Computed values

AlZn2PN4 (No. 31) / hybrid DFT (HSE06) / theoretical band gap: 4.21 eV
Cs4MgS3 (P-1) / hybrid DFT (HSE06) / theoretical band gap: 2.78 eV
PbIn6HfB8O24 (No. 148), start: r²SCAN / GW (G0W0@r²SCAN) / theoretical band gap: 4.74 eV
TiCa6O8 (No. 225) / hybrid DFT (HSE06) / theoretical band gap: 5.25 eV
ordered In0.25Ga1.75O3 (No. 2), start: r²SCAN / GW (G0W0@r²SCAN) / theoretical band gap: 4.69 eV
tetragonal ZrOS / r²SCAN+rVV10 / theoretical band gap: 1.14 eV
MgBeTe2 (Pmc21) / hybrid DFT (HSE06) / theoretical band gap: 3.08 eV
RbCaAs (P4/nmm) / HSE06+D3 / theoretical band gap: 2.33 eV
BiAl2Ti4 (No. 69) / DFT (r2SCAN) / theoretical band gap: 0.00 eV
Lu4Ba3O9 (No. 155) / hybrid DFT (HSE06) / theoretical band gap: 4.70 eV; vs lab value: Lu4Ba3O9 (R3): band gap 5.64 eV (powder, diffuse reflectance)
InGaN2 (Pna21) / hybrid DFT (HSE06) / theoretical band gap: 1.72 eV; vs lab value: In0.5Ga0.5N (alloy, wurtzite, P63mc): band gap 1.75 eV (film, 295 K, optical absorption)
NiTiF8 (Pmmn) / hybrid DFT (HSE06) / theoretical band gap: 3.60 eV
BaB2O4 (No. 60) / DFT (r2SCAN) / theoretical band gap: 5.26 eV; vs lab value: BaB2O4 (β, R3c): band gap 6.2 eV
Bi4Co4Mn2Nb (No. 123) / DFT (r2SCAN) / theoretical band gap: 0.00 eV
Bi4K2O11 (No. 167) / DFT (r2SCAN) / theoretical band gap: 0.00 eV
Ti2CrMgN4 (No. 119) / DFT (r2SCAN) / theoretical band gap: 0.00 eV
MgSc5Nb6O24 (P-1) / hybrid DFT (HSE06) / theoretical band gap: 2.08 eV
CuIn2Al2F15 (P21/c) / r²SCAN+rVV10 / theoretical band gap: 1.76 eV
ScBiSiO5 (No. 14) / hybrid DFT (HSE06) / theoretical band gap: 5.29 eV
Ag10AuTcP4O16 (No. 82) / hybrid DFT (HSE06) / theoretical band gap: 1.42 eV
AlGaMgTe4 (No. 82) / DFT (r2SCAN) / theoretical band gap: 1.85 eV
Ti4C2Bi2O (No. 164) / DFT (r2SCAN) / theoretical band gap: 0.00 eV
Zn2SiS4 (No. 82) / hybrid DFT (HSE06) / theoretical band gap: 3.87 eV
InTl2Se3 (No. 72) / hybrid DFT (HSE06) / theoretical band gap: 1.01 eV
CsNaPtTe3 (P21/m) / hybrid DFT (HSE06) / theoretical band gap: 1.53 eV
Ta2SiTe4 (No. 14) / hybrid DFT (HSE06) / theoretical band gap: 0.27 eV
Cd3MgCa8As4Te6 (No. 6), start: HSE06 / GW (G0W0@HSE06) / theoretical band gap: 2.14 eV
BeGa2N2 (P3m1) / hybrid DFT (HSE06) / theoretical band gap: 2.13 eV
CoLiC4O4 (No. 215) / hybrid DFT (HSE06) / theoretical band gap: 5.40 eV
Al3Ac3Lu2O12 (No. 230) / hybrid DFT (HSE06) / theoretical band gap: 4.77 eV
MgSrCl4 (No. 88) / hybrid DFT (HSE06) / theoretical band gap: 6.70 eV
Bi3LaO6 (No. 206) / hybrid DFT (HSE06) / theoretical band gap: 3.71 eV